Calculated properties

[RPBE] (0001) hcp elemental ruthenium surface (space group P6_3/mmc, No. 194), slab thickness = 10.7 Å: work function = 4.75 eV [experimental value: work function = 5.4 eV ((0001) face)]
[DFT (PBE)] (010) Ge3Pd5Pt surface (space group Amm2, No. 38), slab thickness = 5.8 Å: work function = 4.47 eV
[AM05] Ni3Zn (space group Pm-3m, No. 221): mean density of states in a window of roughly ±0.4 eV centred on E_F = 1.259 states/eV per atom, spin polarisation near the Fermi level = -38.55 %, maximum atom-resolved spin moment = 0.448 μ_B
[DFT (PBEsol)] Al3Pt2 (space group P-3m1, No. 164), Al-site Ga (11-fold site), 1-in-18 replacement: mean density of states in a window of roughly ±0.4 eV centred on E_F = 0.190 states/eV per atom
[LDA+U] (101) copper monoxide surface (space group P4_2/mmc, No. 131), slab thickness = 5.0 Å (remark: doubtful: it includes the strain energy of another functional's geometry): surface energy per unit area = 1.14 J m⁻²
[DFT (PBE)] AgCuILiS3Te (space group P1, No. 1): compression modulus = 31 GPa
[rev-vdW-DF2] MnSSe (space group P2/m, No. 10), two-dimensional crystal, 2 ML: mean nearest-neighbour distance = 2.360 Å, thickness excluding van der Waals radii = 8.915 Å, mean interlayer d-spacing = 5.863 Å
[DFT (PBEsol)] NPW (space group P3m1, No. 156): Debye temperature (elastic) = 546.9 K
[DFT (PBEsol)] Cd3SSeTe (space group Cm), (010) surface, 6.5 Å film: mean nearest-neighbour distance = 2.555 Å, slab thickness between the outermost nuclei = 4.965 Å, minimum interatomic distance = 2.459 Å
[HSEsol] (11-20) AgCl2Cu surface (space group P3m1, No. 156), slab thickness = 7.9 Å: ionization energy = 6.69 eV
[DFT (PBE)] AlGaIn2N4 (space group Pm, No. 6): mean atomic volume = 13.4 Å3/atom
[AM05] Li2TaNbO6 (space group R3): compression modulus = 112 GPa